Calculated properties

RhRbP [P4/nmm]; optB86b-vdW; formation energy: -0.62 eV/atom
MgGeSiO5 [C2/c]; HSE06; formation energy: -2.43 eV/atom
ZnMo3Ti4 [Im-3m]; PBE; formation energy: -0.09 eV/atom
Cu5Y6Ca3Si5 [P-6m2]; r2SCAN; formation energy: -0.56 eV/atom
BeCuThSi2 [I-4m2]; r2SCAN+rVV10; formation energy: -0.46 eV/atom
Pt2CuAu [R-3m]; r2SCAN; formation energy: -0.08 eV/atom
ordered GeI0.5Cl1.5 [Pm]; r2SCAN; formation energy: -0.74 eV/atom
cristobalite-type BAsO4; r2SCAN+rVV10; formation energy: -1.86 eV/atom
LiB3O5 [I-42d]; r2SCAN+rVV10; formation energy: -2.59 eV/atom [experiment: LiB3O5 (Pna21): formation enthalpy -2.683 eV/atom (polycrystal, 298 K, solution calorimetry)]
GaNaCs2Sb2 [Ibam]; r2SCAN+rVV10; formation energy: -0.61 eV/atom
alpha-Mg2P2O7; r2SCAN; formation energy: -2.77 eV/atom
Cd2MgSc [Fm-3m]; r2SCAN; formation energy: -0.28 eV/atom
RhBiO3 [Cmcm]; r2SCAN; formation energy: -1.10 eV/atom
NiRuP4 [P21]; r2SCAN; formation energy: -0.49 eV/atom
Bi4O7 [P212121]; r2SCAN+rVV10; formation energy: -1.25 eV/atom
AlCr4B4 [Immm]; r2SCAN; formation energy: -0.41 eV/atom
L21 SnPd2Yb; r2SCAN; formation energy: -0.80 eV/atom
anticotunnite Li2S; r2SCAN+rVV10; formation energy: -1.46 eV/atom [experiment: Li2S (Fm-3m): formation enthalpy -441.4 kJ/mol, or -1.525 eV/atom (298 K)]
GaPtSr [Pnma]; r2SCAN; formation energy: -0.87 eV/atom
SnCuLiSe3 [Cm]; HSE06; formation energy: -0.66 eV/atom
LaVMnB6 [Imm2]; r2SCAN; formation energy: -0.60 eV/atom
Ga2ZnZr [P4/mmm]; r2SCAN; formation energy: -0.53 eV/atom
AuPd2Ca [P4/mmm]; r2SCAN; formation energy: -0.64 eV/atom
BaRbTeCl [R3m]; r2SCAN; formation energy: -2.08 eV/atom
Pd2OCl2 [I41/amd]; r2SCAN; formation energy: -0.61 eV/atom
Si(CN2)2 [Pn-3m]; r2SCAN+D4; formation energy: -0.21 eV/atom
Tl2AcRa [Amm2]; r2SCAN; formation energy: -0.40 eV/atom
Tl3Se2 [R-3m]; r2SCAN; formation energy: -0.40 eV/atom
Ti3InB4 [R-3m]; r2SCAN; formation energy: -0.89 eV/atom
AlGaCu2Te4 [I-42m]; r2SCAN; formation energy: -0.38 eV/atom
alpha-SnSe [Pnma]; r2SCAN; formation energy: -0.46 eV/atom [experiment: formation enthalpy -88.6 kJ/mol]
Ta2NaRbO6 [R3m]; r2SCAN; formation energy: -2.84 eV/atom